## zirconium nitride (P6_3/mmc), started as P63/mmc
PET-OMat-S (machine-learned potential) results
energy relative to the rocksalt structure: 46.39 meV/atom

## Al4N3P (P-6m2)
PBE+D3(BJ) results
formation energy: -0.10 eV per atom

## gadolinium cuprate (I4/mmm)
r²SCAN results
remark: doubtful
density of states within about 0.2 eV of the Fermi level: 0.101 states/eV per atom
spin polarisation near the Fermi level: -11.22 %

## ZrTiN2 (P4/mmm), -1.2% biaxial strain in the (001) plane
PBE results
lattice constant a: 3.113 Å
lattice constant c: 4.461 Å
density: 6.419 g/cm³
mean distance to the nearest neighbour: 2.201 Å
shortest distance from Ti to its first shell of neighbours: 2.201 Å
longest distance from Ti to its first shell of neighbours: 2.231 Å

## WGeSi2O8 (P3m1)
revTPSS results
electron effective mass: 1.69 electron masses

## IrRhCo8 (P3m1), -1.5% biaxial strain in the (0001) plane
MACE-MPA-0 (machine-learned potential) results
energy relative to the unstrained cell: 8.582 meV/atom
mean in-plane stress, positive in tension: -7.976 GPa

## Ruddlesden-Popper Ba2SnO4 (I4/mmm), +3% biaxial strain in the (001) plane
PET-OMat-S (machine-learned potential) results
volume: 17.8 Å³ per atom
measured: unstrained Ba2SnO4 (I4/mmm): volume = 16.17 Å³/atom (diffraction)

## cubic perovskite cesium calcium fluoride, +1% biaxial strain in the (001) plane
PBEsol results
calculated band gap: 7.04 eV

## tin disulfide (P6_222)
PBEsol results
volume: 35.4 Å³ per atom

## magnesium hafnate (P4mm)
LDA+U results
calculated band gap: 2.10 eV

## niobium carbide (Fm-3m), on the lattice of VC
PBE results
density of states within about 0.2 eV of the Fermi level: 0.291 states/eV per atom
mean Fermi velocity: 9.510 10⁵ m/s

## Ti2ZrS3Se3 (P3m1), +4.5% uniaxial strain along [1-100]
rev-vdW-DF2 results
lattice constant a: 3.645 Å
lattice constant c: 17.44 Å
density: 4.419 g/cm³
mean distance to the nearest neighbour: 2.532 Å
shortest distance from Zr to its first shell of neighbours: 2.660 Å
longest distance from Zr to its first shell of neighbours: 2.685 Å

## PbSe, sheet, -2% biaxial strain in its plane
LAK results
hole mass (harmonic mean over directions): 0.126 m_e

## InAlPSb (R3m), on the lattice of InGaPSb
PBE results
density of states within about 0.2 eV of the Fermi level: 0.075 states/eV per atom

## CsAuBr3 (C2/m), on the lattice of RbAuBr3
PBE results
mean distance to the nearest neighbour: 2.728 Å
mean distance from the Cs site to its 9 nearest neighbours: 3.795 Å

## PtZrP2 (P4/nmm)
r²SCAN results
remark: without LO-TO splitting
highest zone-center phonon: 339 cm⁻¹

## anatase-type zirconia, +0.5% uniaxial strain along [001]
PBEsol results
remark: without LO-TO splitting
highest zone-center phonon: 618 cm⁻¹
measured: unstrained ZrO2 (monoclinic, P21/c): highest zone-centre phonon = 753 cm⁻¹ (powder, Raman spectroscopy)

## Pb4S3Se (C2/m)
PBE results
remark: doubtful
electron effective mass: 0.15 electron masses

## Zn2PCl (P3m1), -1.2% biaxial strain in the (0001) plane
LDA results
volume: 20.5 Å³ per atom

## Al2SeS (P-3m1), on the lattice of Ga2SeS
LDA results
calculated smallest direct gap: 1.926 eV

## SnGe2Si3N8 (Pm), -2.4% biaxial strain in the (001) plane
HSE06@PBE results
calculated band gap: 3.91 eV

## TiWMoAl (F-43m)
PBE results
elastic constant C44: 95.66 GPa
Drude plasma energy (mean over directions): 3.543 eV
resistivity times mean free path, ρλ (mean over directions): 12.08 10⁻¹⁶ Ω m²
Poisson's ratio (Hill average): 0.401

## NbWSe4, atomically thin sheet
vdW-DF results
work function: 5.48 eV

## Al4TeSeS2 (P3m1), at 6 GPa
LDA (VWN) results
calculated band gap: 0.00 eV